We ran CHGNet 0.3.0 (machine-learned potential) on Ni4B3 (space group C2/c) (+2% biaxial strain in the (100) plane, other dimensions held) and found that its energy relative to the unstrained structure is 6.029 meV atom⁻¹ and its direction-averaged in-plane stress σip (positive for tension) is 5.846 GPa. When orthorhombic NiGe (nickel monogermanide) (space group Pnma, #62) (on the lattice of PdGe) is calculated with PBEsol, the electronic density of states near the Fermi level (within about 0.2 eV) is 0.385 states/eV per atom. We ran HSE06@PBE on cubic Ca6HfO8 (space group Fm-3m, #225) and found that its computed VBM–CBM gap is 6.13 eV. We ran MACE-MPA-0 (machine-learned potential) on cubic Co3S4 (cobalt(II,III) sulfide) (space group Fd-3m, #227) and found that its wavenumber of the lowest-lying optical phonon at the Brillouin zone centre (negative if imaginary) is 108.5 cm⁻¹. We ran PBE on θ-aluminum(III) oxide (space group C2/m, #12) (+3% biaxial strain in the (001) plane) and found that its directional harmonic mean hole mass ⟨1/mh*⟩⁻¹ is 5.491 m_0 and its direction-averaged in-plane stress σip (positive for tension) is 11.24 GPa. When InF3 (space group Pm-3m) (-2% biaxial strain in the (110) plane) is calculated with MACE-MPA-0+D3(BJ) (machine-learned potential), the average volume per atom is 18.1 Å^3/atom. When unstrained InF3 (R-3c) is measured, the volume is 15.19 Å³/atom (diffraction). When monoclinic In10GaPb (space group C2, #5) is calculated with PBE, the electronic density of states near the Fermi level (within about 0.4 eV) is 0.472 states/eV per atom. We ran AM05 on hexagonal Zr10Al3Sb3 (space group P-62m, #189) (+2.4% biaxial strain in the (0001) plane) and found that its computed VBM–CBM gap is 0.00 eV. When trigonal W2SSeTe2 (space group P3m1, #156) is calculated with SevenNet-0+D3(BJ) (machine-learned potential) (remark: without LO-TO splitting), the maximum zone-center phonon frequency (no LO-TO splitting) is 325 cm⁻¹. We ran PBE on AgI (space group Fm-3m) and found that its density is 6.684 g/cm^3, its mean distance to the closest neighbouring atom is 3.078 Å, its lattice constant a is 6.156 Å and its ⟨d⟩ from the I site to its 6 NNs is 3.078 Å. In experiments on AgI (phase not stated), the density is 5.67 g/cm³ (298 K). When a sheet of HfPtSe2Te2 is calculated with HSE06 (remark: doubtful), the ionisation energy is 5.15 eV. When orthorhombic WMo3Se4Te4 (space group Imm2, #44) (+2.25% biaxial strain in the (010) plane) is calculated with rVV10 (remark: doubtful), the energy relative to the unstrained structure is 11.56 meV atom⁻¹. We ran LDA on orthorhombic AuIn (space group Imma, #74) and found that its computed VBM–CBM gap is 0.00 eV. Experimentally, AuIn (phase not stated) has a band gap of 0 eV (a metal, no gap). We ran HSE06 on WS3 (space group P-421m) (at 1 GPa) and found that its computed smallest direct gap is 1.533 eV. When orthorhombic CsNaCl2 (space group Cmcm, #63) is calculated with PBEsol, the average volume per atom is 29.9 Å^3/atom. When La2ScAlO6 (space group P4/mmm) is calculated with MACE-MPA-0 (machine-learned potential) (remark: without LO-TO splitting), the maximum zone-center phonon frequency (no LO-TO splitting) is 727 cm⁻¹. We ran LDA on monoclinic ZrTiSn2S8 (space group P2/m, #10) and found that its average volume per atom is 20.4 Å^3/atom. We ran PBEsol on trigonal VWS4 (space group P-3m1, #164) and found that its magnetic moment is 0.05 μB per atom. We ran PBE on monoclinic RuNiGe2 (space group P21, #4) (at 12 GPa) and found that its DOS at EF is 0.148 states/eV per atom. We ran PBEsol on rhombohedral TiTaC2 (space group R-3m, #166) (+1% biaxial strain in the (0001) plane) and found that its average volume per atom is 10.6 Å^3/atom. We ran SevenNet-l3i5 (machine-learned potential) on orthorhombic PtNiSi2 (space group Pmc21, #26) (-3% biaxial strain in the (100) plane) and found that its average volume per atom is 13.4 Å^3/atom. We ran GFN1-xTB (tight binding) on zinc-blende copper monobromide (+1% uniaxial strain along [111]) and found that its energy relative to the unstrained structure is 0.347 meV atom⁻¹ and its uniaxial stress (+ tensile, − compressive) is 0.458 GPa. We ran PBEsol on SiO2 (space group P6222) (remark: doubtful) and found that its directional harmonic mean hole mass ⟨1/mh*⟩⁻¹ is 2.634 m_0. We ran PET-OMat-S (machine-learned potential) on vaterite calcium carbonate (Ama2 model) (+2% biaxial strain in the (001) plane) and found that its energy relative to the unstrained structure is 2.655 meV atom⁻¹ and its direction-averaged in-plane stress σip (positive for tension) is 1.669 GPa.